Computed values

Mg4Cd2STe5 [P3m1] by PET-MAD-S 1.6 (machine-learned potential) (remark: without LO-TO splitting) => highest Γ-point phonon frequency 272 cm^-1
VWFe₂Co₈ [P-4m2] by MACE-MPA-0 (machine-learned potential) (remark: without LO-TO splitting) => highest Γ-point phonon frequency 402 cm^-1
Nb2MoWSe10 [P-4m2] by PET-OMAD-S (machine-learned potential) (remark: without LO-TO splitting) => highest Γ-point phonon frequency 337 cm^-1
Ti₂Ag₅ [R-3m] by EAM (force field) (remark: without LO-TO splitting) => highest Γ-point phonon frequency 257 cm^-1
Ca₂LaBiO₆ [R-3] by MACE-MPA-0+D3(BJ) (machine-learned potential) (remark: without LO-TO splitting) => highest Γ-point phonon frequency 619 cm^-1
L12 yttrium trialuminide by PET-OMAD-S (machine-learned potential) (remark: without LO-TO splitting) => highest Γ-point phonon frequency 288 cm^-1
Pd₅SnAs₂ [Immm] by MACE-MPA-0 (machine-learned potential) (remark: without LO-TO splitting) => highest Γ-point phonon frequency 210 cm^-1
Cu₂SnS₂Te [Imm2] by SG4 (remark: without LO-TO splitting) => highest Γ-point phonon frequency 326 cm^-1
La₂Pd₂Sn [P4/mbm] by PBEsol (remark: without LO-TO splitting) => highest Γ-point phonon frequency 152 cm^-1
TiNiSi₂ [Pmmm], in the unit cell of TiPtSi₂ by PBEsol (remark: without LO-TO splitting) => highest Γ-point phonon frequency 367 cm^-1
Ru₂RhNiAl₄ [P4mm] by PET-OMat-S (machine-learned potential) (remark: without LO-TO splitting) => highest Γ-point phonon frequency 374 cm^-1
MgCo₂Pb [P4/mmm] by PBEsol (remark: without LO-TO splitting) => highest Γ-point phonon frequency 309 cm^-1
Ba₃Cu₄Sb₄ [C2/m] by MACE-MPA-0 (machine-learned potential) (remark: without LO-TO splitting) => highest Γ-point phonon frequency 161 cm^-1
W2Ag4CuNi [P4/nmm] by MACE-MPA-0 (machine-learned potential) (remark: without LO-TO splitting) => highest Γ-point phonon frequency 191 cm^-1
Ti3Co2Cu2 [I4/mmm] by EAM (force field) (remark: without LO-TO splitting) => highest Γ-point phonon frequency 280 cm^-1
calcium subnitride [R-3m] by r2SCAN+D3(BJ) (remark: without LO-TO splitting) => highest Γ-point phonon frequency 426 cm^-1
NaH₆PO₆ [P2₁2₁2₁], pressurized to 2.5 GPa by PBEsol (remark: without LO-TO splitting) => highest Γ-point phonon frequency 3506 cm^-1
MgZrCd [P4/nmm] by HSE06 (remark: without LO-TO splitting) => highest Γ-point phonon frequency 225 cm^-1
Ba2SrWS6 [C2/m] by PET-MAD-S 1.6 (machine-learned potential) (remark: without LO-TO splitting) => highest Γ-point phonon frequency 436 cm^-1
Zn₆NAsBi₂ [Fm-3m] by MACE-MPA-0 (machine-learned potential) (remark: without LO-TO splitting) => highest Γ-point phonon frequency 340 cm^-1
CuTa4W5 [P4/mmm] by PET-OMAD-S (machine-learned potential) (remark: without LO-TO splitting) => highest Γ-point phonon frequency 219 cm^-1
CdAu5P [P4/mmm] by r2SCAN (remark: without LO-TO splitting) => highest Γ-point phonon frequency 186 cm^-1
SrNiSn₂Ge [I4mm] by PET-OMat-S (machine-learned potential) (remark: without LO-TO splitting) => highest Γ-point phonon frequency 231 cm^-1
C₂H₈IN [C2/m], pressurized to 1.5 GPa by r2SCAN+D3(BJ) (remark: without LO-TO splitting) => highest Γ-point phonon frequency 3164 cm^-1
Au₃Bi₃Te₅Se [Cm] by PET-OMAD-S (machine-learned potential) (remark: without LO-TO splitting) => highest Γ-point phonon frequency 157 cm^-1
Mg₃Cd₂ZnSe₆ [P-4m2] by BEEF-vdW (remark: without LO-TO splitting) => highest Γ-point phonon frequency 323 cm^-1
ordered Mg₀.₅Cd₀.₅PbO₂ [Pmm2] by SevenNet-0+D3(BJ) (machine-learned potential) (remark: doubtful: it relaxed to a cell whose proportions differ from the given one's by over 8%; without LO-TO splitting) => highest Γ-point phonon frequency 510 cm^-1
Ti₂Cu₄Ni₂B [I4/mmm] by MACE-MPA-0 (machine-learned potential) (remark: without LO-TO splitting) => highest Γ-point phonon frequency 593 cm^-1
ordered In₀.₈Ga₀.₂As [I-4] by PBEsol (remark: without LO-TO splitting) => highest Γ-point phonon frequency 240 cm^-1 [lab value: In0.8Ga0.2As (alloy, F-43m): highest zone-centre phonon = 250 cm⁻¹ (far-infrared reflectivity)]
C7H4I2Se [P21/m] by r2SCAN+D3(BJ)-ATM (remark: without LO-TO splitting) => highest Γ-point phonon frequency 3170 cm^-1
MgY₃Ga₂ [P4/mmm] by PET-MAD-S 1.6 (machine-learned potential) (remark: without LO-TO splitting) => highest Γ-point phonon frequency 225 cm^-1
Ba₃GeO [Pm-3m] by LDA (remark: without LO-TO splitting) => highest Γ-point phonon frequency 216 cm^-1